Ca4PrO(BO3)3 (Cm) was studied in r²SCAN+rVV10, where its cell volume per atom equals 12.7 Å³/atom. When it is measured, the volume is 13.05 Å³/atom (296 K, diffraction).
trigonal iron(II) bromide (P-3m1, #164) was studied in MACE-MPA-0 (a learned potential that was trained on PBE), at its own relaxed structure and not DFT's, where its cell volume per atom equals 26.7 Å³/atom. In the lab, it shows a volume of 25.63 Å³/atom (293 K, diffraction).
Within B3LYP, MgAgAs-type hafnium nickel tin is found to have a cell volume per atom of 19.3 Å³/atom. Experimentally, it has a volume of 18.77 Å³/atom (diffraction).
Within SCAN, orthorhombic cerium monosilicide (Pnma, #62) is found to have a cell volume per atom of 23.7 Å³/atom. Measurements on CeSi (Pnma) find a volume of 24.42 Å³/atom (diffraction).
Within RPBE, NaCl-type cerium monosulfide is found to have a cell volume per atom of 23.9 Å³/atom. In experiments on CeS (Fm-3m), the volume is 24.11 Å³/atom (diffraction).
Within PBE+U, 1T-CrTe2 (P-3m1) is found to have a cell volume per atom of 27.2 Å³/atom.
alpha-potassium bifluoride was studied in PET-OMATPES (a learned potential that was trained on r²SCAN), at its own relaxed structure and not DFT's, where its cell volume per atom equals 13.2 Å³/atom. In experiments on it, the volume is 13.68 Å³/atom (diffraction).
Within vdW-DF-cx, B2 cobalt aluminide (Pm-3m, #221) is found to have a cell volume per atom of 11.3 Å³/atom.